Calculated properties

We ran PBEsol on Mg2HgZnS4 (P3m1) (at 1 GPa) (remark: without LO-TO splitting) and found that its top optical phonon is 385 cm-1.

When HgYO6I (P312, no. 149) is calculated with PBEsol, the bulk modulus is 130 GPa.

We ran HSE06 on Mn3Nb2V (P4/mmm, no. 123) (in the unit cell of TaNb2Mn3) and found that its lowest optical phonon at the zone centre (negative if imaginary) is 111.8 cm⁻¹.

When ordered In0.75Al0.25P (R3m, no. 160) (applied [11-20]–[0001] shear of +1.5%) is calculated with HSE06, the calculated band gap is 1.90 eV. Experimentally, In0.75Al0.25P (alloy, P63mc) has a band gap of 2.05 eV (nanostructure, 300 K, cathodoluminescence).

We ran TM on ZnTi3 (P6_3/mmc, no. 194) (remark: doubtful: it includes the strain energy of another functional's geometry) and found that its energy of formation is -0.09 eV/atom.

When Al7NP3As3 (R3m, no. 160) is calculated with HISS, the volume is 19.7 Å³/atom.

We ran PET-OMAD-S (machine-learned potential) on MgCaTe2 (R-3m, no. 166) and found that its lowest optical phonon at the zone centre (negative if imaginary) is 83.32 cm⁻¹, its mean lattice thermal conductivity at 300 K is 4.154 W/(m K), its lattice thermal conductivity across the c axis at 300 K is 3.931 W/(m K), its lattice thermal conductivity along the c axis at 300 K is 4.600 W/(m K) and its mean lattice thermal conductivity at 300 K with a single isotope of each element is 4.247 W/(m K).

When ordered ZnGe0.5Si0.5Sb1.5As0.5 (P1, no. 1) is calculated with r²SCAN, the density is 5.286 g/cm³, the mean distance to the nearest neighbour is 2.497 Å, the lattice constant a is 5.969 Å, the lattice constant b is 5.993 Å, the lattice constant c is 7.232 Å and the mean distance from As to its 4 nearest neighbours is 2.452 Å.

When ZnBeTe2 (Pmn2_1, no. 31) (ε_[001] = -2.4%, uniaxial) is calculated with vdW-DF2, the volume is 27.7 Å³/atom.

When ZnPt3Ag2 (P4/mmm, no. 123) is calculated with LAK, the density of states within about 0.2 eV of the Fermi level is 0.339 states/eV per atom.

We ran optB88-vdW on InCa3O (Pm-3m, no. 221) and found that its volume is 22.8 Å³/atom.

We ran WC on AlZnSc2 (P4/mmm, no. 123) (biaxial ε∥ = +3%, (110) plane) and found that its density of states within about 0.2 eV of the Fermi level is 0.692 states/eV per atom and its mean Fermi velocity is 3.350 10⁵ m/s.

We ran optB86b-vdW on In5PSb4 (R3m) and found that its density of states within about 0.2 eV of the Fermi level is 0.050 states/eV per atom.

We ran WC on Pd3ScMg2 (P4/mmm, no. 123) and found that its volume is 16.3 Å³/atom.

When AuNi5 (P4/mmm, no. 123) is calculated with r2SCAN+SOC, the net moment is 0.58 μB/atom.

When Al2BeTe3Se (P1, no. 1) (ε_[100] = +1.5%, uniaxial) is calculated with PBEsol, the energy relative to the unstrained cell is 0.785 meV/atom and the uniaxial stress, positive in tension is 0.641 GPa.